* GaIn3Sr2O8 (R-3m): GW (G₀W₀@PBEsol) computed Eg 3.2 eV
* SnS (P63/mmc), at 1.5 GPa: r²SCAN computed Eg 0.0 eV [measured: SnS (herzenbergite, Pnma) at ambient pressure: band gap = 1.1 eV (indirect)]
* N (P21), at 4 GPa: HSE06+D3(BJ) computed Eg 8.4 eV [measured: N2 (Pa-3): optical gap = 8.5 eV (film, 6 K, VUV absorption)]
* Cu2Ag2EuLaGe4 (C222): PBEsol computed Eg 0.0 eV
* Ti12FeCo3 (C2/m): r²SCAN computed Eg 0.0 eV
* MoO3 (Cmcm): HISS computed Eg 1.6 eV [measured: MoO3 (Pnma): band gap = 2.9 eV (crystalline)]
* Zr4TiHfSi4 (P4/m), (001) plane strained biaxially by -1%: HSE03 computed Eg 0.0 eV
* IrNiCu9Al (P3m1): HSE06 computed Eg 0.0 eV
* MnMgSTe (P4/mmm): HSE06 (remark: not the ground state) computed Eg 0.0 eV
* WBi2O6 (C2/m), [010] axis strained uniaxially by -4.5%: HSE06 computed Eg 3.2 eV
* Al3Ir2Mn (P4/mmm), ε_biax = -3.6% in the (110) plane, all other strains zero: vdW-DF-cx computed Eg 0.0 eV
* RuScCs2O6 (Fm-3m): r²SCAN computed Eg 0.0 eV
* WAs (I41md): r2SCAN+SOC computed Eg 0.0 eV
* NbO2 (I41/a): HSE06 computed Eg 1.3 eV [measured: NbO2 (distorted rutile (low-temperature tetragonal), I41/a): band gap = 0.57 eV (film, 20 nm, FTIR reflectance and transmittance)]
* LiCdCl3 (Cmc21): HSE06+D3(BJ) computed Eg 4.6 eV
* ZrCaSi2O7 (C2): optB86b-vdW computed Eg 4.8 eV
* YbNiIn2 (Cmcm), -1% uniaxial strain along [010]: HSE12s computed Eg 0.0 eV
* Ag5Sc (C2/m), (010) plane strained biaxially by -1%: HSE06 computed Eg 0.0 eV
* Zn3Hg2MgTe6 (Pmm2), at 4 GPa: HSE06 computed Eg 1.6 eV
* Zn4HgS2Te3 (R3m), (0001) plane strained biaxially by +0.5%: HSE06 computed Eg 0.3 eV
* Sn4CuCo2Ni (C2/m), at the lattice parameters of NiAu2CuSn4: PBEsol+DMFT computed Eg 0.0 eV
* Pb3MgS3Se (R3m), (0001) plane strained biaxially by +3%: LDA computed Eg 0.5 eV
* U2KSe6 (Immm): HISS computed Eg 0.0 eV
* ZrTa2Fe3 (P4/mmm), no spin: BEEF-vdW computed Eg 0.0 eV